DFT results

Crystal & Symmetry & Case & expt. & Functional & Mean atomic volume [A^3/atom] \\
\hline
trigonal selenium & - & biaxially strained by -2% in the (10$\bar{1}$0) plane & unstrained Se (P3121): volume 26.10 Å³/atom (diffraction) & r2SCAN+D4 & 27.3 \\
Ni$_{2}$BaSi & Pmmn, No. 59 & - & - & DFT (r2SCAN) & 19.8 \\
Rb$_{2}$H$_{2}$Te & C2/c, No. 15 & biaxially strained by +1.6% in the (100) plane & - & DFT-PBEsol & 30.2 \\
Al2CO & R-3m & at 3 GPa & - & DFT (r2SCAN) & 9.7 \\
CaSrRbO$_{6}$I & R3, No. 146 & under an applied pressure of 5 GPa & - & PET-OMat-S (machine-learned potential) & 15.6 \\
Pt2Mo-type MoNi2 & Immm & - & - & r2SCAN+rVV10 & 11.9 \\
AlBiO$_{3}$ & P4mm, No. 99 & under an applied pressure of 5 GPa & - & DFT (r2SCAN) & 10.7 \\
aluminum antimonide (AlSb) & F$\bar{4}$3m, No. 216 & - & volume 28.86 Å³/atom (diffraction) & PET-OMAD-S (machine-learned potential) & 29.1 \\
Al$_{2}$Ni & P2$_{1}$/m, No. 11 & - & - & SevenNet-0 (machine-learned potential) & 13.4 \\
ordered ZnTe$_{0.5}$Se$_{0.5}$ & Cm, No. 8 & - & - & MACE-MPA-0 (machine-learned potential) & 31.0 \\
Zn$_{3}$Te$_{2}$Cl$_{2}$ & I2$_{1}$3, No. 199 & - & - & PBE0-1/3+SOC & 26.6 \\
Nb$_{2}$Hf$_{2}$CN$_{2}$ & Imm2, No. 44 & - & - & DFT-PBEsol & 12.6 \\
rhodium metal (Rh) & P6$_{3}$/mmc, No. 194 & biaxially strained by +2% in the (0001) plane & unstrained Rh (Fm-3m): volume 13.75 Å³/atom (diffraction) & DFT (LDA) & 13.7 \\
CaPd3ZnAl & P2/m & - & - & r2SCAN+rVV10 & 17.3 \\
trigonal cesium antimony chloride & P$\bar{3}$m1, No. 164 & - & Cs3Sb2Cl9 (P321): volume 33.68 Å³/atom (diffraction) & DFT (LDA) & 28.5 \\
ordered Mg$_{0.2}$Cd$_{0.2}$Zn$_{0.6}$S$_{0.2}$Se$_{0.8}$ & Cm, No. 8 & - & - & DFT (r2SCAN) & 23.9 \\
BeCd3Te4 & Amm2 & - & - & PET-OMat-S (machine-learned potential) & 32.6 \\
WPtAg & P4/nmm & - & - & optB88-vdW & 16.5 \\
Ru$_{3}$W & P6$_{3}$/mmc, No. 194 & - & - & DFT (r2SCAN) & 14.0 \\
W5Cu & Cmmm & - & - & PET-OMat-S (machine-learned potential) & 15.7 \\
chalcopyrite magnesium silicon arsenide & - & under an applied pressure of 0.5 GPa & - & DFT (r2SCAN) & 23.2 \\
ordered Hg$_{0.75}$Zn$_{0.25}$Se$_{0.25}$Te$_{0.75}$ & Pmm2, No. 25 & - & - & r2SCAN+SOC & 31.9 \\
Co$_{2}$CsP$_{2}$ & I4/mmm, No. 139 & -1.6% uniaxial deformation along [001] & - & GAM & 20.2 \\
Ra2Fe4AsP3 & Amm2 & - & - & DFT (LDA) & 17.9 \\